rock-salt scandium nitride, neutral Li interstitial, cell size N<sub>atoms</sub> = 32 by DFT-r2SCAN → max. displacement of host atoms 0.201 Å
Pb<sub>3</sub>SiGe<sub>2</sub>Cl<sub>18</sub> (R32) by PBE+D3(BJ) → mass density 3.295 g/cm3, average distance from each atom to its closest neighbor 2.373 Å, lattice constant a 11.80 Å, length of lattice vector c 17.97 Å, Ge–neighbour distance averaged over the 6 closest atoms 2.332 Å, Si–neighbour distance averaged over the 6 closest atoms 2.236 Å
hcp La (P63/mmc) by PET-OMat-S (machine-learned potential) → atomic volume 37.7 A^3/atom [lab value: La (Fm-3m): volume = 37.13 Å³/atom (diffraction)]
diamond (carbon), (111) slab, film thickness: 12.3 Å, termination: H by r2SCAN+D4 → E<sub>vac</sub> − E<sub>CBM</sub> 0.43 eV